Computed values

Compound  Space group  Case  Method  Remark  Result  observed
orthorhombic TaPt  Pmma  V_Pt⁰ (site 1 of 2), 24-atom cell, Ta-rich growth conditions  PET-MAD-S 1.6 (machine-learned potential)  -  defect formation energy 2.46 eV  -
trigonal RbCrSe₂  P3̄m1  (112̄0) slab, 7.6 Å thick layer  PBEsol  -  electron affinity 3.03 eV  -
orthorhombic KFe₂Se₃  Cmcm  (110) slab, 6.9 Å thick layer  r²SCAN  -  density of states within about 0.2 eV of the Fermi level 0.484 states/eV per atom; spin polarisation near the Fermi level 90.22 %; largest spin moment on one atom 2.324 μB  -
tetragonal Cu₂ZnI₄  P4̄2m  Ga_Zn, 1 out of 4  LDA  -  net spin moment of the cell 0.924 μB; largest spin moment on one atom 0.158 μB  -
BaHf2O5  C2/m  H substituting for O (site 5 of 8), 1 in 30  HSE06  doubtful  net spin moment of the cell 0.000 μB; largest spin moment on one atom 0.000 μB  -
fluorite-type titanium hydride  -  -  PBEsol  -  mean Fermi velocity 1.948 10⁵ m/s  -
LiNbO2  R3m  -  PBEsol  -  volume 9.5 Å³ per atom  LiNbO2 (P63/mmc): volume 9.66 Å³/atom (diffraction)
tetragonal Au₅Cu  P4/mmm  (110) slab, 8.1 Å thick layer  r2SCAN+SOC  -  density of states within about 0.2 eV of the Fermi level 0.318 states/eV per atom  -
hexagonal Ca₃Pt₂In₃  P6̄2m  -  r2SCAN+SOC  -  energy of formation -0.73 eV per atom  -
orthorhombic HfW₂TiO₈  Imm2  V_O⁰ (site 1 of 4), 36-atom supercell, referenced to the pure elements  TM  doubtful: it includes the strain energy of another functional's geometry  defect formation energy 5.77 eV  -
orthorhombic Cd₆MgZnS₆Se₂  Fmm2  -  r²SCAN  -  hole mass (harmonic mean over directions) 0.393 m_e; energy of mixing from Cd3ZnS3Se and Cd3MgS3Se in the Pmm2 structure -0.321 meV/atom  -
cubic cobalt phosphoselenide  P2₁3  Co_Se⁰, supercell of 48 atoms  AM05  -  net spin moment of the cell 1 μB; largest spin moment on one atom 1.174 μB  -